Simulation summary

- Mo3S4Se2 (space group Cm), on the lattice of Hf3S4Se2: vdW-DF-cx magnetic moment 0.1 μB/atom
- 1T-VSe2 (space group P-3m1), +4.5% shear strain between [1-100] and [11-20]: r2SCAN+D3(BJ) magnetic moment 0.4 μB/atom
- HfV2N (space group P4/nmm), on the lattice of HfTa2N: MS1 (remark: doubtful: the cell isn't fully relaxed) magnetic moment 0.3 μB/atom
- CrGaNbVO8 (space group Cm): TPSS magnetic moment 0.2 μB/atom
- PdNi8 (space group I4/mmm): DFT-PBEsol magnetic moment 0.6 μB/atom
- RuRh4Co5 (space group P4/mmm): DFT-PBEsol (remark: doubtful: it relaxed to a cell whose proportions differ from the given one's by over 8%) magnetic moment 1.2 μB/atom
- LuScTi4Co6 (space group I4/mmm): DFT (LDA) magnetic moment 0.0 μB/atom
- Ti4Al (space group I4/m), on the lattice of Zr4Al: DFT-r2SCAN magnetic moment 0.4 μB/atom
- PtCo4Pd (space group P2/m): DFT-HSE06 magnetic moment 1.6 μB/atom
- γ′-Ni3Al: DFT-PBEsol magnetic moment 0.2 μB/atom [lab value: net moment 0.0563 μB/atom (at a low temperature)]
- NaLaVO4 (space group P4/nmm), -2.25% uniaxial strain along [001], other dimensions held: DFT-PBEsol (remark: not the ground state) magnetic moment 0.1 μB/atom
- Fe9SnSi2 (space group Immm): DFT (LDA) magnetic moment 1.2 μB/atom